{"formula": "MgSc5Se6", "sg": "C2/m", "case": "neutral Se vacancy (site 2 of 2), 36-atom cell", "xc": "GGA-PBEsol", "N(E) within ~0.4 eV of EF [states/eV per atom]": 0.556}
{"formula": "Cu2Ga2SeTe3", "sg": "C2", "case": "Hg substitutional on Ga, 1 in 8", "xc": "HSE", "computed largest gap near EF [eV]": 1.087, "computed HOMO-LUMO gap [eV]": 0.000}
{"formula": "MgO7Zn6", "sg": "Cm", "case": "Al substitutional on Zn (site 3 of 6), 1 in 18", "xc": "r²SCAN", "lattice constant a [Å]": 14.01, "unit-cell parameter b [Å]": 3.222, "c-axis length [Å]": 7.880, "mean dopant–neighbour distance over the 4 closest atoms [Å]": 1.791, "ΔV/V (per-atom volumes) [%]": -0.058}
{"formula": "Ca3Ge4Ir2", "sg": "C2/m", "xc": "r²SCAN", "N(E) within ~0.2 eV of EF [states/eV per atom]": 0.406}
{"formula": "Ti3GaN2", "sg": "P63/mmc", "case": "O substituting for N, 1 in 16", "xc": "r²SCAN", "lattice constant a [Å]": 2.990, "c-axis length [Å]": 18.20, "mean dopant–neighbour distance over the 6 closest atoms [Å]": 2.155, "ΔV/V (per-atom volumes) [%]": -0.083}
{"formula": "Al5Mn2Y", "sg": "I4/mmm", "case": "neutral Y antisite on the Al site (12-fold site), 32-atom cell", "xc": "HSE", "N(E) within ~0.4 eV of EF [states/eV per atom]": 0.326, "spin polarization near EF [%]": -24.41, "maximum spin magnetic moment on a single atom [μB]": 3.814}
{"formula": "beta-zinc molybdate", "case": "Fe substitutional on Zn, 1 in 4", "xc": "HISS", "computed largest gap near EF [eV]": 2.671, "computed HOMO-LUMO gap [eV]": 2.671, "net magnetic moment of the simulation cell (spin only) [μB]": 4, "maximum spin magnetic moment on a single atom [μB]": 3.594, "measured": "ZnMoO4 (P2/c): optical gap = 3.17 eV (at an unstated temperature, by optical absorption, on a powder of microcrystals)"}
{"formula": "AuCuF5", "sg": "C2/c", "case": "Li substitutional on Cu, 1 in 4", "xc": "optB88-vdW", "remark": "doubtful: the moment doesn't fit the electron count, so bands are partly filled on this k-mesh", "net magnetic moment of the simulation cell (spin only) [μB]": 1.22, "maximum spin magnetic moment on a single atom [μB]": 0.409}
{"formula": "Mn4AlSnC2", "sg": "P-6m2", "xc": "r²SCAN", "remark": "not the ground state", "N(E) within ~0.4 eV of EF [states/eV per atom]": 0.494, "spin polarization near EF [%]": -35.17, "maximum spin magnetic moment on a single atom [μB]": 2.716}
{"formula": "silver(I) selenide (Ag2Se)", "sg": "Pnma", "case": "(0 0 1) surface plane, 13.8 Å film", "xc": "HISS", "E_vac − E_CBM [eV]": 5.30}
{"formula": "AgNiTi (1 1 0)", "sg": "I4mm", "case": "8.9 Å film", "xc": "r²SCAN", "average distance from each atom to its closest neighbor [Å]": 2.465, "z_max − z_min of the slab's atomic positions [Å]": 6.772, "shortest nearest-neighbor distance [Å]": 2.312}
{"formula": "BaSbAs", "sg": "P3m1", "case": "(11-20) surface, 14.4 Å film", "xc": "rev-vdW-DF2", "remark": "doubtful: it includes the strain energy of another functional's geometry", "γ_surf [J/m^2]": 0.35}
{"formula": "C6Ta5W", "sg": "C2/m", "case": "neutral Ta vacancy (site 2 of 3), 36-atom cell", "xc": "HSE", "N(E) within ~0.4 eV of EF [states/eV per atom]": 0.198}
{"formula": "Ge2Si5C5Sn2", "sg": "R3m", "case": "neutral Ge-on-Sn antisite (site 1 of 2), 42-atom cell", "xc": "GGA-PBEsol", "N(E) within ~0.4 eV of EF [states/eV per atom]": 0.146}
{"formula": "AlIrRhZn (1 1 0)", "sg": "F-43m", "case": "8.4 Å film", "xc": "GGA-PBEsol", "γ_surf [J/m^2]": 2.29}
{"formula": "Nb4SiZn (1 0 1)", "sg": "P4/mcc", "case": "3.9 Å film", "xc": "HSE12", "N(E) within ~0.2 eV of EF [states/eV per atom]": 0.387}
{"formula": "plutonium trihydride (PuH3)", "sg": "P-3m1", "xc": "GGA-PBEsol", "lattice constant a [Å]": 3.659, "c-axis length [Å]": 6.518}
{"formula": "B2CS (1 1 0)", "sg": "I-42d", "case": "5.8 Å film", "xc": "LDA", "E_vac − E_CBM [eV]": 4.52}
{"formula": "Cs4HgP2 (11-20)", "sg": "R-3m", "case": "15.3 Å film", "xc": "GGA-PBEsol", "E_vac − E_CBM [eV]": 1.80}
{"formula": "ordered Cd0.75Zn0.25S", "sg": "Amm2", "case": "neutral S vacancy (next to 2 Cd and 2 Zn), 32-atom cell", "xc": "HSE", "average nearest-neighbor outward relaxation at the defect site [Å]": -0.009, "maximum atomic displacement in the host lattice [Å]": 0.588}
{"formula": "AgAl6", "sg": "I4/mmm", "xc": "r²SCAN", "lattice constant a [Å]": 2.860, "c-axis length [Å]": 27.56}
{"formula": "Cd9Se8Sn", "sg": "Cm", "case": "middle pair", "xc": "GGA-PBEsol", "computed largest gap near EF [eV]": 0.279, "computed HOMO-LUMO gap [eV]": 0.279}
{"formula": "CuRh3Sc4", "sg": "P4/mmm", "case": "neutral Cu antisite on the Sc site (14-fold site), 32-atom cell, from the pure elements", "xc": "HSE", "remark": "doubtful: it includes the strain energy of another functional's geometry", "formation energy [eV]": 1.67}
{"formula": "Si4Zr5", "sg": "P63/mcm", "case": "Ge substitutional on Si (13-fold site), 1 in 16", "xc": "HSE", "substitutional energy [eV]": -0.06}